Compound  Symmetry  Case  Theory  Result  experimental value
ordered Hf0.25Zr0.75O2  P-4m2, tetragonal  -  PBEsol  lattice constant a 3.580 Å; lattice constant c 10.34 Å; density 7.272 g/cm³; mean distance to the nearest neighbour 2.072 Å; shortest distance from O to its first shell of neighbours 2.068 Å; longest distance from O to its first shell of neighbours 2.074 Å  -
SiC (carborundum)  P-6m2, hexagonal  +1.2% biaxial strain in the (0001) plane  rev-vdW-DF2  lattice constant a 3.134 Å; lattice constant c 6.626 Å; density 2.362 g/cm³; mean distance to the nearest neighbour 1.810 Å; shortest distance from C to its first shell of neighbours 1.810 Å; longest distance from C to its first shell of neighbours 1.810 Å  unstrained SiC (mixed 4H and 6H, P63mc): density 3.21 g/cm³ (ceramic, sintered with 1.5 wt% C added, about 0.6 wt% O in powder)
Pb2TiSnO6  P4/mmm  at 6 GPa  PET-MAD-S 1.6 (machine-learned potential)  volume 12.5 Å³ per atom  -
epsilon-iron monosilicide  P2_13, cubic  +1.6% uniaxial strain along [111], other dimensions held  PBEsol  lowest optical phonon at the zone centre (negative if imaginary) 208.4 cm⁻¹  -
KCuH3  I4/mcm  -  PBEsol  calculated band gap 0.00 eV  -
InGaS2  R3m  -  PBE+D3(BJ)  hole mass (harmonic mean over directions) 0.302 m_e; shear modulus (Hill average) 19.90 GPa; Young's modulus (Hill average) 49.58 GPa; elastic constant C11 90.83 GPa; elastic constant C12 27.05 GPa  -
W3Mo  P2/m  -  WC  density of states within about 0.2 eV of the Fermi level 0.496 states/eV per atom  -
ordered Hf0.5Zr0.5O2  Cmmm, orthorhombic  +0.8% uniaxial strain along [001]  PBEsol  volume 12.6 Å³ per atom  -
KNbS3  R3m  -  r²SCAN  formation energy -1.18 eV per atom  -
CsCl-type potassium iodide  -  +1.6% biaxial strain in the (110) plane  PBEsol  volume 38.6 Å³ per atom  unstrained KI (Fm-3m): volume 44.09 Å³/atom (diffraction)
Na2Zn2CTe  Pmm2  -  LDA  volume 19.9 Å³ per atom  -
Hf2 N5 V3  I4/mmm, tetragonal  on the lattice of Hf2Zr3N5  LDA  density of states within about 0.2 eV of the Fermi level 0.850 states/eV per atom  -